Gd2Si0.875Ge0.125O5 (space group P21/c), randomly substituted solid solution
functional: r²SCAN
formation energy from the elements: -3.51 eV/atom

YWC2 (space group Pnma)
functional: r²SCAN
formation energy from the elements: -0.38 eV/atom

BxMn1−xN (x = 0.967) (space group P63/mmc), randomly substituted solid solution
functional: r2SCAN+rVV10
remark: The cell didn't keep the structure that is given, since its atoms moved up to 1.1 Å from their sites, so its values are those of a distorted form
formation energy from the elements: -1.32 eV/atom

(ScxAl1−x)2Te3 (x = 0.969) (space group Fddd), randomly substituted solid solution
functional: r2SCAN+rVV10
formation energy from the elements: -1.41 eV/atom

Zr4GeSi (space group P4/mcc)
functional: r²SCAN
formation energy from the elements: -0.82 eV/atom

ilmenite TiSnO3
functional: r2SCAN+rVV10
formation energy from the elements: -2.59 eV/atom

TixHf1−xB2 (x = 0.75) (space group P6/mmm), randomly substituted solid solution
functional: r²SCAN
formation energy from the elements: -1.08 eV/atom

Ti3SBr7 (space group P3m1)
functional: r2SCAN+U+rVV10
formation energy from the elements: -1.43 eV/atom

Bi8Te9 (space group R-3m)
functional: r2SCAN+rVV10
formation energy from the elements: -0.24 eV/atom
expt.: formation enthalpy = -286.9 kJ/mol, or -0.1749 eV/atom (powder, 298 K, EMF of concentration cells)

Fr4ReN3 (space group C2/c)
functional: r2SCAN+rVV10
formation energy from the elements: -0.32 eV/atom

As2S2.25Se0.75 (space group P21/c), randomly substituted solid solution
functional: r2SCAN+rVV10
formation energy from the elements: -0.16 eV/atom

β-Mn2V2O7 (space group C2/m)
functional: r2SCAN+U
formation energy from the elements: -2.33 eV/atom

GaxSc1−xTaO4 (x = 0.65) (space group P2/c), randomly substituted solid solution
functional: r²SCAN
formation energy from the elements: -2.96 eV/atom

V2.25Fe0.75Se4 (space group C2/m), random alloy
functional: r²SCAN
formation energy from the elements: -0.85 eV/atom

TaxSc1−xB2 (x = 0.25) (space group P6/mmm), randomly substituted solid solution
functional: r²SCAN
formation energy from the elements: -0.94 eV/atom

BiNiSe (space group P213)
functional: r²SCAN
formation energy from the elements: -0.25 eV/atom

CaVxMn1−xO3 (x = 0.75) (space group Pnma), randomly substituted solid solution
functional: r2SCAN+U
formation energy from the elements: -2.85 eV/atom

Ba3NiRu2O9 (space group P63/mmc)
functional: r2SCAN+U
formation energy from the elements: -2.17 eV/atom

BaSr5O6 (space group C2/m)
functional: r²SCAN
formation energy from the elements: -2.92 eV/atom

Nb9WO25 (space group C2)
functional: r2SCAN+U
formation energy from the elements: -2.91 eV/atom

CoNiMnGa (space group Fm-3m), randomly substituted solid solution
functional: r²SCAN
formation energy from the elements: -0.36 eV/atom

Sr3ZnTa2O9 (space group P-3m1)
functional: r²SCAN
formation energy from the elements: -3.10 eV/atom

InxAl1−xAs (x = 0.889) (space group F-43m), randomly substituted solid solution
functional: r2SCAN+rVV10
formation energy from the elements: -0.38 eV/atom

LaAuO3 (space group Pbcm)
functional: r²SCAN
formation energy from the elements: -2.09 eV/atom

Gd2Ti1.75Sn0.25O7 (space group Fd-3m), randomly substituted solid solution
functional: r²SCAN
formation energy from the elements: -3.49 eV/atom

ScxZr1−xIr3B4 (x = 0.25) (space group P63/m), randomly substituted solid solution
functional: r²SCAN
formation energy from the elements: -0.59 eV/atom

Cu2ZnGe0.5Sn0.5S4 (space group I-42m), randomly substituted solid solution
functional: r²SCAN
formation energy from the elements: -0.56 eV/atom

beta-pyrochlore RbOs2O6
functional: r²SCAN
formation energy from the elements: -1.34 eV/atom

AgIn0.25Ga0.75Se2 (space group I-42d), random alloy
functional: r2SCAN+rVV10
formation energy from the elements: -0.51 eV/atom

La3YO6 (space group R-3)
functional: r²SCAN
formation energy from the elements: -3.73 eV/atom

θ-Al2O3 (space group C2/m)
functional: r²SCAN
formation energy from the elements: -3.29 eV/atom
expt.: Al2O3 (rhombohedral, R-3c): formation enthalpy = -1675.7 kJ/mol (298 K)

Sr2Cr3As2O2 (space group I4/mmm)
functional: r²SCAN
formation energy from the elements: -1.56 eV/atom